crystal & symmetry & expt. & functional & result \\
\hline
Li$_2$NiTi$_4$O$_{20}$P$_4$ & P$\bar{1}$ & - & r2SCAN+U & highest vibration at Γ, without the longitudinal shift 1139 cm⁻¹ \\
Sr2InNbO6 & P21/c & - & r2SCAN & highest vibration at Γ, without the longitudinal shift 792 cm⁻¹; strongest Raman line between 700 and 1400 cm⁻¹ 792 cm⁻¹; scattering efficiency of the strongest Raman line between 700 and 1400 cm⁻¹ 30.6 10⁻⁹ per cm and steradian; share of the strongest Raman line between 700 and 1400 cm⁻¹ in the spectrum's area 11 %; scattering efficiency of all the Raman lines between 700 and 1400 cm⁻¹, longitudinal ones aside 30.8 10⁻⁹ per cm and steradian \\
K6CoS4 & P63mc & - & r2SCAN & highest vibration at Γ, without the longitudinal shift 265 cm⁻¹; share of the strongest infrared line in the strength of all 28 %; strength of the strongest infrared line 569 km/mol per formula unit; strength per volume of all the infrared lines 6.39 km/mol per Å³; frequency of the strongest infrared line 187 cm⁻¹ \\
B20 CoSi & P2$_1$3 & highest zone-centre phonon 423.4 cm⁻¹ (B20 cubic, single crystal, 40 K, inelastic neutron scattering) & r2SCAN & highest vibration at Γ, without the longitudinal shift 441 cm⁻¹; lowest optical vibration 205 cm⁻¹; root-mean-square frequency of the vibrations 302.1 cm⁻¹ \\
CsPO$_2$N$_2$H$_4$ & P4$_3$2$_1$2 & - & r2SCAN & highest vibration at Γ, without the longitudinal shift 3473 cm⁻¹; scattering efficiency of the strongest Raman line between 700 and 1400 cm⁻¹ 28.6 10⁻⁹ per cm and steradian; share of the strongest Raman line between 700 and 1400 cm⁻¹ in the spectrum's area 9 %; scattering efficiency of all the Raman lines between 700 and 1400 cm⁻¹, longitudinal ones aside 82.3 10⁻⁹ per cm and steradian \\
Ti$_3$SiC$_2$ & P6$_3$/mmc & highest zone-centre phonon 673 cm⁻¹ (Raman) & r2SCAN & highest vibration at Γ, without the longitudinal shift 683 cm⁻¹ \\
V$_2$SrO$_5$ & Pmmn & - & r2SCAN+U & highest vibration at Γ, without the longitudinal shift 946 cm⁻¹ \\